Calculated properties

PbSiO3 (space group Cmcm) by r2SCAN+rVV10 => bulk modulus B 139 GPa [observed: PbSiO3 (P2/c): bulk modulus 52 GPa (synchrotron X-ray diffraction in a diamond anvil cell with helium)]
rocksalt strontium selenide (space group Fm-3m) by r2SCAN+D3(BJ) => bulk modulus B 47 GPa [observed: bulk modulus 45.2 GPa (powder)]